TlHfS₂Cl (P2₁/m); HSE06; calculated smallest direct gap: 2.224 eV
Lu₂CN₂O₂ (P6₃/mmc); r²SCAN; static dielectric constant κ: 11.2
Nb₄TiMo (P3̄m1); HSE06; formation enthalpy: 0.01 eV per atom
GeS₂ (P4₂/nmc); r2SCAN+D3(BJ); volume per atom: 22.1 Å³ per atom [observed: GeS2 (I-42d): volume 22.88 Å³/atom (diffraction)]